First-principles data

r2SCAN+D3(BJ) gives Mg₄SiGe (space group R3̄m) a volume per atom of 20.9 Å³/atom.
DFT-PBEsol gives AlGaO3 (space group Pm) a volume per atom of 9.7 Å³/atom.
DFT (LDA) gives a (110) slab of zinc blende SiGe (H-capped slab of thickness 3.9 Å) a theoretical energy gap of 2.20 eV. Experiment gives Si0.5Ge0.5 (alloy, amorphous) an optical gap of 1.45 eV (film, hydrogenated a-Si,Ge:H, about 50 at.% Ge, glow discharge, Tauc plot).
SevenNet-l3i5+D3(BJ) (machine-learned potential) gives tetragonal SiS₂ a volume per atom of 21.3 Å³/atom. In the lab, SiS2 (I-42d) shows a volume of 21.34 Å³/atom (diffraction).
DFT-PBEsol predicts that a neutral vacancy on the Cs sublattice in CsLaS₂ (space group R3̄m) (biaxially strained by +2% in the (0001) plane (ordered-cell indices), supercell of 28 atoms) has a net magnetic moment of the simulation cell (spin only) of 0.999 μ_B and a largest local magnetic moment (spin contribution) of 0.080 μ_B.
DFT-PBEsol predicts that In substituting for Zn in Li₂ZnGe (space group F4̄3m) (1/8 substitution) has a ΔE_sub of 1.06 eV.
DFT-PBEsol predicts that Mo substituting for Nb (site 1 of 3) in TaNb₃P₄ (space group Cm) (16.7% Mo doping) has a cell length a of 11.69 Å, a cell length b of 3.313 Å, a lattice constant c of 6.603 Å, a ⟨d_NN⟩ (dopant site, 6-fold coordination) of 2.488 Å and an atomic volume change ΔΩ/Ω_0 of -1.327 %.
DFT-PBE gives a neutral C-on-Hf antisite in Hf2W2C3 (space group R-3m) (28-atom cell, from the pure elements) an energy of formation of 1.91 eV.
DFT-HSE06 gives AlN (space group F-43m) a theoretical widest gap in the density of states around E_F of 4.547 eV and a theoretical ε(lowest unoccupied) − ε(highest occupied) of 4.547 eV. In experiments on it, the band gap is 5.34 eV (zincblende).
DFT-PBE gives GeSi₃O₈ (space group P2/m) a cell length a of 4.291 Å, a cell length b of 2.747 Å and a lattice constant c of 8.607 Å.
PBE0@PBE gives Cd substituting for Zn (next to 4 S) in Zn₂SSe (space group P4̄m2) (1/16 substitution) a theoretical widest gap in the density of states around E_F of 3.387 eV and a theoretical ε(lowest unoccupied) − ε(highest occupied) of 3.387 eV.
revTPSS predicts that a neutral vacancy on the N sublattice (next to 3 Si) in HfSi₅N₈ (space group I4̄) (28-atom cell, chemical potentials of the pure elements) (remark: doubtful: it includes the strain energy of another functional's geometry) has an energy of formation of 4.74 eV.
DFT-r2SCAN predicts that a (112̄0) slab of MgZn₄Te₅ (space group R3m) (8.7 Å thick film) has a theoretical energy gap of 2.44 eV.
vdW-DF-cx predicts that a (001) slab of scheelite ZrGeO₄ (7.9 Å thick film) (remark: doubtful: it includes the strain energy of another functional's geometry) has a specific surface energy of 1.36 J m⁻².
HSE03 gives the (100) surface of In3P2As (space group I-4m2) (6.4 Å film) a theoretical minimum vertical band gap of 1.486 eV.
rSCAN gives a (110) slab of zinc blende AlP (space group F4̄3m) (11.6 Å thick film) (remark: doubtful: it includes the strain energy of another functional's geometry) a specific surface energy of 1.04 J m⁻².